## AgZn2BO4 in I222
PBEsol results
volume: 10.4 A^3/atom

## Hf3O in P6322
r2SCAN results
volume: 17.1 A^3/atom

## SrPd2Sb in Pnma
PET-OMat-S (machine-learned potential) results
volume: 23.1 A^3/atom

## Ta4V4FeCo3 in P422
PBEsol results
volume: 13.8 A^3/atom

## SrReSi in P4/nmm
r2SCAN+rVV10 results
volume: 23.8 A^3/atom

## Sr2TeBr2 in P-3m1
PBEsol results
remark: doubtful: it relaxed to a cell whose proportions differ from the given one's by over 8%
volume: 34.7 A^3/atom

## Bi3AsSe3O4 in Amm2
PBEsol results
volume: 18.8 A^3/atom

## CsPbTlBr6 in P312
HSE06 results
volume: 44.5 A^3/atom

## Mn8V3FeAl4 in Pm-3m
r2SCAN results
remark: doubtful
volume: 13.6 A^3/atom

## Ti2SiN in R-3m
MACE-MPA-0 (machine-learned potential) results
volume: 12.7 A^3/atom

## CaRu2BSn2 in P4/mmm
PBEsol results
volume: 18.1 A^3/atom

## AgAl3 in Pmmn
PBEsol results
volume: 16.2 A^3/atom

## Ag12AlGa5 in P-62m
r2SCAN results
volume: 16.7 A^3/atom

## RuRhAl2 in P4/mmm
PET-OMat-S (machine-learned potential) results
volume: 13.5 A^3/atom

## ilmenite-type NaMnCl3
HSE06 results
volume: 23.8 A^3/atom
lab value: volume = 23.36 Å³/atom (diffraction)

## Ta2SnSe4 in Imm2
PBEsol results
volume: 22.8 A^3/atom